Simulation summary

r²SCAN run on SrTaCu2As3 in R3m finished: theoretical density = 7.51 g/cc, energy above the lowest-energy combination of other phases = 192 meV per atom, atomization energy per atom = 4.18 eV atom⁻¹, electronic density of states at the Fermi level N(EF) = 0.62 per eV per atom
r²SCAN run on BaZnPtTe₃ in Pnma finished: average volume per atom = 31.3 Å³/atom
r²SCAN run on MnTcO4 in P2/c finished: magnetic moment = 0.00 μB/atom
DD-RSH-CAM run on KClO₃ (potassium chlorate) in I-43m finished: calculated DD-RSH-CAM Eg(min. direct) − Eg(fundamental) = 0.00 eV
r2SCAN+rVV10 run on Rb₇K₂Pt₂C₄I₅ in P2₁/m finished: bulk modulus = 22 GPa
r²SCAN run on Ag₃Ni₂O₆ in P6₃/mcm finished: theoretical density = 6.97 g/cc, energy above the lowest-energy combination of other phases = 127 meV per atom, atomization energy per atom = 3.67 eV atom⁻¹, electronic density of states at the Fermi level N(EF) = 0.50 per eV per atom
HSE run on MgCd₂Te₃ in Cmc2₁ finished: average volume per atom = 34.8 Å³/atom
r²SCAN run on Mn₃In₅O₁₂ in P-6m2 finished: theoretical density = 6.42 g/cc, energy above the lowest-energy combination of other phases = 35 meV per atom, atomization energy per atom = 4.69 eV atom⁻¹
r2SCAN+rVV10 run on NiAlSb in P3m1 finished: average volume per atom = 18.1 Å³/atom
diffusion Monte Carlo on cohesion (with LDA's fixed nodes, against r2SCAN+rVV10) run on BaP in P-62m finished: cohesive energy correction ΔE_coh from diffusion quantum Monte Carlo = -0.34 eV atom⁻¹
GGA-PBEsol run on rock salt titanium nitride in Fm-3m finished: average volume per atom = 9.3 Å³/atom [experimental value: volume 9.49 Å³/atom (diffraction)]
r2SCANh run on GaRuO4 in I41md finished: largest atom-resolved magnetic moment = 1.50 μB, net magnetization = 0.00 T, FM stabilisation energy against the most favourable competing order = -105 meV per magnetic atom
r²SCAN run on HfV₆Rh in Pm finished: average volume per atom = 14.6 Å³/atom
r²SCAN run on GeIrO₄ in P-42₁m finished: formation energy = -1.35 eV atom⁻¹
PBEsol+DMFT at 600 K with a fixed double counting, paramagnetic run on HfTi₇ in P6₃/mmc, double counting: fixed, bands: pbesol, kelvin: 600 finished: energy gap from paramagnetic DMFT = 0.0 eV, DFT+DMFT mass enhancement factor = 1.23, electronic specific heat coefficient γ per formula unit from dynamical mean-field theory = 34.3 mJ/(mol K²), maximum persistent local magnetic moment along one axis in the paramagnetic state (DMFT) = 0.24 μB, maximum root-mean-square z component of the instantaneous local moment in DMFT = 1.69 μB
r2SCAN+rVV10 run on Sn₂WO₇ in P2₁/c finished: calculated direct band gap = 3.11 eV
r²SCAN run on SrTa₃O₄ in Cmmm finished: average volume per atom = 13.8 Å³/atom
r²SCAN run on AuCu3-type lanthanum tristannide finished: magnetic moment = 0.00 μB/atom
HSE run on Au₃AlO₄ in P-1 finished: calculated band gap = 0.84 eV
r2SCAN+DMFT at 600 K with U = 8 eV and a fixed double counting run on VSi3C4 in P-43m, u: 8.0, double counting: fixed, bands: r2scan, kelvin: 600 finished: magnetic-ion share of the DMFT DOS at the gap edge where that share is smaller (0 if gapless or if a wide band sets the gap) = 0.00 %
r2SCAN+rVV10 run on Zn₂OTe in P2₁ finished: magnetic moment = 0.00 μB/atom
r²SCAN run on NaGeRuO5 in C2/c finished: bulk modulus = 103 GPa
r2SCAN+rVV10 run on C₅H₅N₃S₃ in C2/c, (10-1) facet finished: VBM depth below vacuum = 5.36 eV
r²SCAN run on CsRbSrSi₄ in R3 finished: theoretical density = 3.02 g/cc, energy above the lowest-energy combination of other phases = 28 meV per atom, atomization energy per atom = 3.37 eV atom⁻¹